Simulation summary

- (111̄) P surface in C2/m, no. 12: r²SCAN+D4 surface energy γ 0.13 J/m^2
- Ge₂Te₃ in P3̄1m, no. 162: r²SCAN+rVV10 ΔEf -0.04 eV/atom
- KAl3Si3O10(OH)2 in Cc: diffusion Monte Carlo on cohesion (with LDA's fixed nodes) DMC cohesive energy 5.92 eV/atom
- YIrSi in Pnma, no. 62: r2SCAN cell volume per atom 17.9 A^3/atom
- chalcopyrite CdSiAs₂: DD-r²SCANH with spin-orbit coupling theoretical VBM–CBM gap 1.54 eV; vs measured: band gap = 1.6 eV (chalcopyrite, 298 K)
- LaPdCuSi₂ in I4̄m2, no. 119: r2SCAN ΔEf -0.79 eV/atom
- VMnGa₅ in Cmmm, no. 65: r2SCAN ΔEf -0.21 eV/atom
- (101) NdFeRu surface in Imma, no. 74: r2SCAN surface energy γ 1.46 J/m^2
- Mg4Pd3Cu in R-3m: r2SCAN incompressibility 96 GPa
- CdAsP in I212121: HSEsol theoretical VBM–CBM gap 1.17 eV
- ordered Hg₀.₇₅Cd₀.₂₅S in I4̄2m, no. 121: HSE06 theoretical VBM–CBM gap 0.82 eV
- Sr16V8O31 in P1: r²SCAN+U density 5.12 g/cm^3
- (110) AgCuGa₂Te₂Se₂ surface in C2, no. 5: r²SCAN+rVV10 surface energy γ 0.44 J/m^2
- BaSnTeO₆ in P312, no. 149: r2SCAN incompressibility 94 GPa
- NaCuHfSe₃ in Pnma, no. 62: HSE06 theoretical VBM–CBM gap 1.06 eV; vs measured: NaCuHfSe3 (P21/m): band gap = 1.3 eV (powder, diffuse reflectance)
- Sc₂IrGe₂ in C2/m, no. 12: r2SCAN total magnetic moment per atom 0.00 μB/atom